With GGA-PBEsol, we obtain for Mg4Si3GeP2As6 in P1 a volume per atom of 23.0 Å³/atom.

Calculations on Ti6O in Cmmm with PET-MAD-S 1.6 (machine-learned potential) yield a volume per atom of 15.1 Å³/atom. Experimentally, Ti6O (P-31m) has a volume of 15.43 Å³/atom (diffraction).

With GGA-PBEsol, we obtain for TaWGe in P-62m a volume per atom of 15.8 Å³/atom.

With GGA-PBEsol, we obtain for Zr6SnBi2 in P-62m a volume per atom of 23.0 Å³/atom.

Calculations on ZrVGe in I4/mmm with r²SCAN yield a volume per atom of 16.9 Å³/atom.

Calculations on Pb4STeSe2 in P4/mmm with r²SCAN yield a volume per atom of 30.3 Å³/atom.

With DFT-LDA, we obtain for Na2CdBr2Cl2 in Cmmm a volume per atom of 24.4 Å³/atom.

Calculations on ScPdSi in P-6m2 with r²SCAN yield a volume per atom of 16.6 Å³/atom.

Calculations on In3P2Sb in Cmc21 with r²SCAN yield a volume per atom of 28.6 Å³/atom.

With r2SCAN+D3(BJ), we obtain for PbZnTe2 in P3m1 a volume per atom of 34.5 Å³/atom.

Calculations on BaPdAg2In4 in R-3m with GGA-PBEsol yield a volume per atom of 23.8 Å³/atom.

With r²SCAN, we obtain for ordered Mg0.75Cd0.25B2 in P6/mmm a volume per atom of 9.9 Å³/atom.

With GGA-PBEsol, we obtain for Mg2Sn3GeO6 in Cm a volume per atom of 16.3 Å³/atom.

Calculations on Ca2CdSbBi in Cmc21 with GGA-PBEsol yield a volume per atom of 29.2 Å³/atom.

Calculations on ordered Cd0.75Hg0.25S in Pm-3m with WC yield a volume per atom of 20.0 Å³/atom.

With MACE-MPA-0 (machine-learned potential), we obtain for In5ScN6 in Pmm2 a volume per atom of 15.9 Å³/atom.